Formula  Symmetry  System  experiment  Theory  Remark  Result
Ba$_{3}$ZnN$_{2}$O  #123  -  -  hybrid DFT (HSE06)  -  calculated band-gap energy 1.3 eV
LuCu$_{4}$In  #216  +3.6% biaxial strain in (001), no Poisson relaxation  -  PET-MAD-S 1.6 (machine-learned potential)  without LO-TO splitting  top zone-centre optical mode 242 cm^-1
TaHfMoP$_{3}$  #146  -  -  DFT (PBEsol)  -  formation energy -1.0 eV/atom
Ta$_{3}$IrNi$_{2}$  #123  -  -  DFT (r2SCAN)  -  volume per atom 15 Å3/atom
Ba2Cu2CoO2Se2  I4/mmm  -  -  PBEsol+DMFT  -  max. long-lived d moment (PM state) 2.844 μB; largest instantaneous d-shell magnetic moment 2.888 μB
Mo$_{3}$Rh$_{2}$Pt  #187  -  -  DFT (PBEsol)  without LO-TO splitting  top zone-centre optical mode 213 cm^-1
CaSbO$_{2}$Cl  #11  -  -  DFT-LDA  -  m$_{h}$* (harmonic average over directions) 1.095 mₑ
Al$_{6}$As$_{5}$Sb  #21  -  -  DFT (PBEsol)  -  longitudinal wave speed c$_{L}$ in a polycrystal 5.562 km/s; transverse acoustic velocity v$_{T}$ in polycrystalline form 3.120 km/s; Debye temperature Θ$_{D}$ from the average sound velocity 358.8 K
HfTiS4  Pmn21  -  -  DFT (r2SCAN)  -  m$_{h}$* (harmonic average over directions) 1.012 mₑ
SrAu$_{2}$InSn  #44  -  -  PET-OMat-S (machine-learned potential)  -  lowest optical-branch frequency at the BZ center (negative for an imaginary mode) 12.65 cm^-1
KBSiS$_{4}$  #82  -  -  SevenNet-l3i5 (machine-learned potential)  -  formation energy -0.7 eV/atom
Ta$_{2}$O$_{5}$ (tantalum(V) oxide)  #59  (100) biaxial strain, ε = -0.8%  unstrained Ta2O5 (Pmmm): volume 12.73 Å³/atom (diffraction)  PET-OMAD-S (machine-learned potential)  -  volume per atom 14 Å3/atom